DFT results

Ca2AuAgSb4 (P-4m2), neutral Au-site vacancy (V_Au), 32-atom supercell / DFT (PBEsol) / mean outward shift of the defect site's first shell of neighbours: -0.039 Å / largest shift of a host atom: 0.124 Å
Au (Fm-3m), (110) surface, 4.3 Å film / SevenNet-l3i5 (machine-learned potential) / surface energy: 1.0 J/m2; vs experiment: Au (Fm-3m): mean surface energy 1.35 J/m² (solid-vapor)
ZrSi2O6 (C222) / r2SCAN meta-GGA / mean electron mass: 0.60 m_e
VN (P63/mmc) / DFT (PBEsol) / density of states within about 0.4 eV of the Fermi level: 0.398 states/eV per atom
c-BN(1 1 0) slab, d_slab = 9.0 Å / DFT (PBEsol) / theoretical smallest direct gap: 2.619 eV; vs experiment: BN (hexagonal (h-BN), P63/mmc): smallest direct gap 6.45 eV (film, doped, 300 K, photocurrent excitation spectroscopy)
InGaAl2As2Sb2 (Fmm2) / DFT (PBE) / bulk modulus: 52 GPa
WMo2VSe8 (P-6m2), neutral Mo vacancy, 36-atom cell, from the pure elements / DFT (PBE) (remark: doubtful: it includes the strain energy of another functional's geometry) / defect formation energy: 5.0 eV
ThFe2 (Fd-3m), Th-site Hf (Hf_Th), doped with 25% hafnium / r2SCAN meta-GGA / density of states within about 0.4 eV of the Fermi level: 1.050 states/eV per atom / spin polarisation near the Fermi level: -25.39 % / net spin moment of the cell: 15.04 μB / largest spin moment on one atom: 2.504 μB
ordered Mg0.4Zn0.6O (Imm2), O-site N (N_O) (site 3 of 3), doped with 10% nitrogen / DFT (PBEsol) / net spin moment of the cell: 0.999 μB / largest spin moment on one atom: 0.428 μB
In6P5Sb (P1), neutral In-site vacancy (V_In) (site 6 of 6), 36-atom host supercell, chemical potentials taken from the elemental phases / rev-vdW-DF2 (remark: doubtful: it includes the strain energy of another functional's geometry) / defect formation energy: 3.0 eV
Ge3CSi16 (P1) / DFT (PBE) / mean distance from C to its 4 nearest neighbours: 2.005 Å
Ba3SiO5 (I4/mcm) / DFT (PBE) (remark: doubtful: it includes the strain energy of another functional's geometry) / energy of formation: -2.8 eV/atom
Hf5CN4 (I4/m), neutral interstitial H atom (H_i), 30-atom host supercell, chemical potentials taken from the elemental phases / SevenNet-0 (machine-learned potential) / defect formation energy: 1.1 eV
LaAlO3 (C2/m) / DFT (PBEsol) / density: 5.057 g/cm³ / mean distance to the nearest neighbour: 1.956 Å / lattice constant a: 13.14 Å / lattice constant b: 3.735 Å / lattice constant c: 5.725 Å / β of the conventional cell: 90.84 °; vs experiment: LaAlO3 (pseudocubic perovskite, R-3c): density 6.51 g/cm³ (single crystal, 298 K)
Co2ZrSi2(1 0 0) slab (I4/mmm), d_slab = 5.6 Å / DFT (PBE) / work function: 4.5 eV
ordered W0.75Mo0.25O3 (P4), W-site Nb (Nb_W) (site 1 of 3), 1 in every 6 substituted / r2SCAN meta-GGA (remark: doubtful) / net spin moment of the cell: 0.352 μB / largest spin moment on one atom: 0.067 μB
ordered AlP0.6As0.4(11-20) slab (R3m), d_slab = 7.9 Å / r2SCAN meta-GGA (remark: doubtful: it includes the strain energy of another functional's geometry) / surface energy: 0.9 J/m2
TiMoSi4(1 1 0) slab (F222), d_slab = 8.2 Å / DFT (PBE) / density of states within about 0.2 eV of the Fermi level: 0.511 states/eV per atom
ordered Hf0.8Zr0.2Se2 (C2/m) / PBE+D3(BJ) / energy of formation: -1.3 eV/atom
ordered W0.5Mo0.5S2 (Pmma), atomically thin sheet, N = 2 layers / rVV10 / theoretical smallest direct gap: 1.640 eV; vs experiment: bulk W0.5Mo0.5S2 (alloy, P63/mmc): smallest direct gap 1.85 eV (photoluminescence)
FeCoB2 (P21/m), (010) surface, 6.0 Å film / DFT (PBE) / density of states within about 0.2 eV of the Fermi level: 0.677 states/eV per atom / spin polarisation near the Fermi level: -59.64 % / largest spin moment on one atom: 1.863 μB
ordered Zr0.5Ti0.5C (R-3m) / MS2 / density of states within about 0.4 eV of the Fermi level: 0.151 states/eV per atom
hcp Hf(10-10) slab (P63/mmc), d_slab = 5.5 Å / revPBE (remark: doubtful: it includes the strain energy of another functional's geometry) / surface energy: 1.8 J/m2
Bi4PO4Cl (C2/m), (010) surface, 5.8 Å film / WC (remark: doubtful) / work function: 3.6 eV